Simulation summary

Calculations on L12 MnZn3 with PBE (remark: not the ground state) yield a density of states within about 0.2 eV of the Fermi energy of 0.585 states/eV per atom, a mean magnitude of the group velocity on the Fermi surface of 5.029 10⁵ m/s, a degree of spin polarisation around EF of -35.13 %, a G_Hill of 43.26 GPa, a polycrystalline Young's modulus (Hill) of 110.8 GPa and a stiffness matrix element C11 of 116.0 GPa.
Calculations on Hf2Ti3N5 (C2/m) (under biaxial strain of +1% in the (001) plane) with r2SCAN yield a density of states within about 0.2 eV of the Fermi energy of 0.405 states/eV per atom, an energy difference ΔE with respect to the unstrained lattice of 3.424 meV/atom and an avg. in-plane stress (+ = tension) of 5.524 GPa.
Calculations on PtPdNi2Si4 (Pm) (+2.4% biaxial strain in the (001) plane) with r2SCAN yield a density of states within about 0.2 eV of the Fermi energy of 0.228 states/eV per atom, an energy difference ΔE with respect to the unstrained lattice of 12.65 meV/atom and an avg. in-plane stress (+ = tension) of 6.229 GPa.
With LDA, we obtain for 3R-NbS2 a density of states within about 0.2 eV of the Fermi energy of 0.838 states/eV per atom and a mean magnitude of the group velocity on the Fermi surface of 2.639 10⁵ m/s.
Calculations on Zr2Ti3N5 (C2/m) (+2% uniaxial strain along [001]) with PBEsol yield a density of states within about 0.2 eV of the Fermi energy of 0.402 states/eV per atom, an energy difference ΔE with respect to the unstrained lattice of 4.602 meV/atom and a uniaxial stress σ (positive in tension) of 7.205 GPa.
Calculations on Si5C4Ge (Imm2) with TPSS yield a density of states within about 0.2 eV of the Fermi energy of 0.095 states/eV per atom.
With r2SCAN, we obtain for a sheet of FeCoTe2 (remark: doubtful) a density of states within about 0.2 eV of the Fermi energy of 0.527 states/eV per atom.
Calculations on HfTe2 (P-3m1) with LDA (VWN) yield a density of states within about 0.2 eV of the Fermi energy of 0.308 states/eV per atom and a mean magnitude of the group velocity on the Fermi surface of 5.173 10⁵ m/s.
With PBE, we obtain for Hf2Zr2N3 (R3m) (-2.25% biaxial strain in the (10-10) plane, other dimensions held) a density of states within about 0.2 eV of the Fermi energy of 0.567 states/eV per atom, an energy difference ΔE with respect to the unstrained lattice of 21.14 meV/atom and an avg. in-plane stress (+ = tension) of -11.93 GPa.
Calculations on Ni2AgCuAl2 (Amm2) (on the lattice of Ni2AgCuIn2) with PBEsol yield a density of states within about 0.2 eV of the Fermi energy of 0.420 states/eV per atom.
With PBE, we obtain for merenskyite (PdTe2) a density of states within about 0.2 eV of the Fermi energy of 0.487 states/eV per atom and a mean magnitude of the group velocity on the Fermi surface of 6.378 10⁵ m/s.
With rev-vdW-DF2, we obtain for Ir a density of states within about 0.2 eV of the Fermi energy of 0.914 states/eV per atom, a mean magnitude of the group velocity on the Fermi surface of 7.878 10⁵ m/s, a G_Hill of 236.2 GPa, a polycrystalline Young's modulus (Hill) of 583.3 GPa, a stiffness matrix element C11 of 617.4 GPa and a stiffness matrix element C12 of 241.0 GPa. Experiment gives it a shear modulus of 209.86 GPa, a Young's modulus of 517 GPa (polycrystal, annealed), a C11 of 580 GPa (single crystal, 300 K) and a C12 of 242 GPa (single crystal, 300 K).
With PBE, we obtain for TaW6 (I4/mmm) (remark: doubtful) a density of states within about 0.2 eV of the Fermi energy of 0.351 states/eV per atom.
Calculations on C15 NbCo2 (Fd-3m) with LDA (VWN) yield a density of states within about 0.2 eV of the Fermi energy of 1.664 states/eV per atom and a largest local spin magnetic moment μ_spin of 0.000 μ_B.
With optB88-vdW, we obtain for CoFe (Cmmm) a density of states within about 0.2 eV of the Fermi energy of 0.931 states/eV per atom, a mean magnitude of the group velocity on the Fermi surface of 3.522 10⁵ m/s, a degree of spin polarisation around EF of -64.92 %, a largest local spin magnetic moment μ_spin of 2.546 μ_B and a relative total energy (Amm2 phase taken as zero) of 1.31 meV/atom. Experimentally, Fe0.5Co0.5 (B2, Pm-3m) has an ordered moment of 3 μB (for Fe, ordered alloy, approximate value, polarised neutron diffraction).
Calculations on L10 CoNi (at 10 gigapascals) with PBEsol yield a density of states within about 0.2 eV of the Fermi energy of 1.037 states/eV per atom, a mean magnitude of the group velocity on the Fermi surface of 3.560 10⁵ m/s, a degree of spin polarisation around EF of -72.76 % and a largest local spin magnetic moment μ_spin of 1.709 μ_B. In experiments on CoNi (alloy, Fm-3m) at ambient pressure, the ordered moment is 1.8 μB (for Co, neutron diffuse scattering).
With LDA (VWN), we obtain for NiAs-type MoN (+1.5% biaxial strain parallel to (0001), zero out-of-plane strain) a density of states within about 0.2 eV of the Fermi energy of 0.500 states/eV per atom and a mean magnitude of the group velocity on the Fermi surface of 6.656 10⁵ m/s.
With GFN1-xTB (tight binding), we obtain for NbWS4 (P-6m2) (under biaxial strain of +1.5% in the (0001) plane) a density of states within about 0.2 eV of the Fermi energy of 0.772 states/eV per atom, an energy difference ΔE with respect to the unstrained lattice of 4.635 meV/atom and an avg. in-plane stress (+ = tension) of 2.693 GPa.
Calculations on W3Mn3Pt2 (P-6m2) (under biaxial strain of -1.5% in the (11-20) plane) with LDA yield a density of states within about 0.2 eV of the Fermi energy of 0.913 states/eV per atom.
Calculations on Li4Pt2AgAl (R-3m) with PBEsol yield a density of states within about 0.2 eV of the Fermi energy of 0.270 states/eV per atom.
With r2SCAN, we obtain for RuNiAl2 (P4/mmm) (under biaxial strain of +3% in the (001) plane) a density of states within about 0.2 eV of the Fermi energy of 0.319 states/eV per atom and a mean magnitude of the group velocity on the Fermi surface of 5.790 10⁵ m/s.
Calculations on MoPd2NiGe2 (P-4m2) (under biaxial strain of -1.6% in the (100) plane) with PBEsol (remark: doubtful: the cells may differ in a second way, such as a distortion that only some of them made, so their differences needn't come from the stated change) yield a density of states within about 0.2 eV of the Fermi energy of 0.989 states/eV per atom and an energy difference ΔE with respect to the unstrained lattice of 1.922 meV/atom.
Calculations on AgPd2Sn (F-43m) with LDA yield a density of states within about 0.2 eV of the Fermi energy of 0.374 states/eV per atom and a mean magnitude of the group velocity on the Fermi surface of 9.649 10⁵ m/s.
Calculations on InTaO2 (R-3m) (at 10 gigapascals) with PBEsol yield a density of states within about 0.2 eV of the Fermi energy of 0.315 states/eV per atom and a mean magnitude of the group velocity on the Fermi surface of 7.009 10⁵ m/s.
Calculations on TiMoTe4 (P-6m2) (+2.4% biaxial strain in the (0001) plane, other dimensions held) with LDA yield a density of states within about 0.2 eV of the Fermi energy of 0.346 states/eV per atom, an energy difference ΔE with respect to the unstrained lattice of 11.31 meV/atom and an avg. in-plane stress (+ = tension) of 2.996 GPa.
Calculations on BaTiN2 (P-6m2) with LDA yield a density of states within about 0.2 eV of the Fermi energy of 0.784 states/eV per atom, a mean magnitude of the group velocity on the Fermi surface of 2.320 10⁵ m/s, a degree of spin polarisation around EF of 27.21 % and a largest local spin magnetic moment μ_spin of 0.450 μ_B.
With r2SCAN+rVV10, we obtain for CrPI (P-6m2) a density of states within about 0.2 eV of the Fermi energy of 0.606 states/eV per atom, a degree of spin polarisation around EF of 99.98 % and a largest local spin magnetic moment μ_spin of 3.814 μ_B.
Calculations on La2RuAlO6 (P4/mmm) with r2SCAN yield a density of states within about 0.2 eV of the Fermi energy of 0.254 states/eV per atom.
With PBE, we obtain for Nb4AsP3 (C2) (under biaxial strain of +1.5% in the (001) plane) (remark: doubtful) a density of states within about 0.2 eV of the Fermi energy of 0.137 states/eV per atom.
With PBEsol, we obtain for ZrTaTi2Si4 (Pmmm) (under biaxial strain of -3.6% in the (100) plane) a density of states within about 0.2 eV of the Fermi energy of 0.574 states/eV per atom, an energy difference ΔE with respect to the unstrained lattice of 27.83 meV/atom and an avg. in-plane stress (+ = tension) of -7.661 GPa.
With PBE, we obtain for Ag2PdSn (Pmm2) a density of states within about 0.2 eV of the Fermi energy of 0.367 states/eV per atom.
Calculations on PbGe9 (Imm2) (uniaxial strain ε = -3% along [100]) with PBEsol+SOC yield a density of states within about 0.2 eV of the Fermi energy of 0.089 states/eV per atom.